DFT results

Formula & Symmetry & System & experiment & Method & Remark & Result \\
\hline
ordered BiTa₀.₅Nb₀.₅O₄ & Pm, No. 6 & - & - & DFT (PBEsol) & - & m_h* (harmonic average over directions) 1.602 mₑ \\
PdAu & R-3m & Ag substituting for Au, under +0.8% of biaxial strain in the (0001) plane ({111} on the underlying cubic axes), 6.25% Ag & - & vdW-DF-C09 & doubtful & N(E) within ~0.4 eV of E_F 0.615 states/eV per atom \\
Ru4GeSi3 & R3 & - & - & hybrid DFT (HSE06) & - & calculated largest gap near E_F 0.659 eV; calculated E_LUMO − E_HOMO 0.659 eV \\
1T-titanium diselenide & - & free-standing 2D crystal, 5 layers & - & PBE+D3(BJ) & - & electron work function 5.33 eV \\
ordered Sn₀.₂₅Ge₀.₇₅O₂ & C2/m, No. 12 & - & - & mBJ & - & m_h* (harmonic average over directions) 1.614 mₑ \\
Mg2CdZnO4 & P3m1 & neutral Zn vacancy, 32-atom cell & - & DFT (PBEsol) & - & calculated largest gap near E_F 1.044 eV; calculated E_LUMO − E_HOMO 0.000 eV \\
ordered InP₀.₁₂₅As₀.₈₇₅ & R3, No. 146 & neutral P-on-As antisite defect (PAs) (site 2 of 3), 32-atom cell, from the pure elements & - & PBE+D3(BJ) & doubtful: it includes the strain energy of another functional's geometry & defect formation energy 0.08 eV \\
(0 1 0) GeNbScSi surface & Pmc2₁, No. 26 & 5.2 Å film & - & DFT (PBEsol) & - & E_surf 2.29 J/m² \\
(1 0 0) Ge₂HfPt surface & Pmn2₁, No. 31 & 5.7 Å film & - & DFT (PBEsol) & - & electron work function 4.45 eV \\
cubic cadmium telluride & - & - & volume = 34.01 Å³/atom (diffraction) & DFT (r2SCAN) & - & average volume per atom 35.3 Å³ per atom \\
GePbSe₄Sn₂ & - & free-standing 2D crystal & - & DFT-LDA & doubtful & ΔE_mix vs. isostructural 2D SnGeSe₂ and 2D SnPbSe₂ -2.149 meV atom⁻¹ \\
Al₂InSb₆Sc₃ & P4mm, No. 99 & neutral Al-on-In antisite defect (AlIn), 48-atom cell & - & DFT-LDA & - & N(E) within ~0.4 eV of E_F 0.435 states/eV per atom \\